DFT results

Rb2ZrF6 (rubidium hexafluorozirconate) (Immm) by r²SCAN => volume 17 Å³ per atom [lab value: Rb2ZrF6 (P-3m1): volume = 17.60 Å³/atom (diffraction)]